First-principles data

trirutile FeO$_{6}$Ta$_{2}$ / DFT-r2SCAN (remark: the magnetic order is undecided) / largest atomic magnetic moment 3.47 μ_B / saturation magnetization 0.45 T [measured: ordered moment 4.08 μB (for Fe)]
Cd$_{2}$O$_{8}$Ru$_{3}$ in C2/m / DFT-r2SCAN / B$_{0}$ 147 GPa
LiO$_{8}$U$_{3}$ in Amm2 / DFT-r2SCAN / E$_{form}$ -3.38 eV atom⁻¹
Nd$_{3}$Pd$_{5}$Sn$_{5}$ in C2/m / DFT-r2SCAN (remark: 4f moments left out) / magnetic moment 0.00 μB per atom
Sr3Sn5 in Cmcm / BEEF-vdW / magnetic moment 0.00 μB per atom
(411)-oriented bcc Cr surface / DFT-r2SCAN / workfunction 3.69 eV [measured: Cr (Im-3m): work function 4.37 eV (300 K, photoelectric threshold)]
4H-CSi / DFT-r2SCAN / modulus of elasticity in shear 202 GPa / E-modulus 468 GPa [measured: Young's modulus 480 GPa (4H, single crystal, 298 K, p-type layer, doubly-clamped beams, resonant beam frequency); CSi (α (mainly 6H), P63mc): shear modulus 195 GPa (ceramic, hot-pressed, Al-based sintering aid, ultrasonic wave speeds)]
BeFe$_{4}$Mg$_{3}$O$_{48}$P$_{16}$ in P2 / r2SCAN+U / cell volume per atom 11.9 Å^3/atom
GdNi2Zn3 in P6/mmm, (10-10) surface / DFT-r2SCAN / surface energy 1.40 J/m2
CaMg8Cd3S12 in P1 / r2SCANh / magnetic moment 0.00 μB per atom
BaBr$_{6}$Ca$_{2}$ in P$\bar{3}$1m / r2SCAN+rVV10 / D$_{calc}$ 3.57 g cm⁻³ / energy above the lowest-energy combination of other phases 39 meV per atom / E$_{coh}$ per atom 4.07 eV atom⁻¹
(114)-oriented AlNi$_{3}$Pt$_{4}$ surface in I4/mmm, non-spin-polarized / DFT-r2SCAN / workfunction 5.28 eV
GaNSc$_{3}$ in Pm$\bar{3}$m / DFT-PBEsol / magnetic moment 0.00 μB per atom
PbSe$_{3}$Tl$_{4}$ in I4/mcm / r2SCAN+rVV10 / B$_{0}$ 39 GPa
HgP2 in P63/mmc / DFT-r2SCAN / conduction-band density of states effective mass 0.92 m₀ / density of states effective mass of holes m$_{dh}$ 0.38 m₀ / averaged hole mass from the r2SCAN meta-GGA 0.24 m₀ / smallest splitting between the lowest and next conduction bands near the conduction band minimum 0.06 eV / effective electron mass m$_{n}$* in the direction of lowest mass 0.21 m₀ / maximum directional electron effective mass 0.26 m₀
AlS in P6$_{3}$/mmc / HSE06+D3 / theoretical lowest direct bandgap 3.11 eV / D$_{calc}$ 2.35 g cm⁻³ / energy above the lowest-energy combination of other phases 77 meV per atom
MgMnO$_{3}$ in R$\bar{3}$ / DFT-r2SCAN / largest atomic magnetic moment 2.50 μ_B / saturation magnetization 0.00 T / ferromagnetic stabilization energy relative to the lowest competing magnetic order -2 meV per magnetic atom [measured: ordered moment 2.527 μB (for Mn, 3 K, powder neutron diffraction)]
F$_{6}$HgMg$_{2}$ in P$\bar{3}$1m / r2SCAN+rVV10 / D$_{calc}$ 5.37 g cm⁻³ / energy above the lowest-energy combination of other phases 43 meV per atom / E$_{coh}$ per atom 4.16 eV atom⁻¹
(100)-oriented CdEu$_{3}$O surface in Pm$\bar{3}$m / DFT-r2SCAN / adsorption energy of the undissociated NH$_{3}$ molecule with the r²SCAN meta-GGA -0.56 eV
N$_{3}$TaZn$_{2}$ in Cmc2$_{1}$ / DFT-r2SCAN / minimum site-exchange energy of two unlike atoms 1.92 eV
Ca3MgO4 in Cmmm / DFT-HSE06 / theoretical lowest direct bandgap 5.67 eV
NiPt$_{15}$Si$_{24}$ in P3m1, dilute Ni impurity / DFT-r2SCAN / dopant solution energy -0.92 eV / dissolution energy per dopant atom at saturation 0.13 eV / impurity relaxation volume Ω$_{rel}$ -7.5 Å3 / E$_{b}$ (solute–vacancy) -0.20 eV
AsSeZr in Immm / DFT-HSE06 / theoretical energy band gap 0.00 eV
CdCuGaS$_{3}$ in Cm / DFT-r2SCAN / D$_{calc}$ 4.58 g cm⁻³ / energy above the lowest-energy combination of other phases 28 meV per atom / E$_{coh}$ per atom 3.49 eV atom⁻¹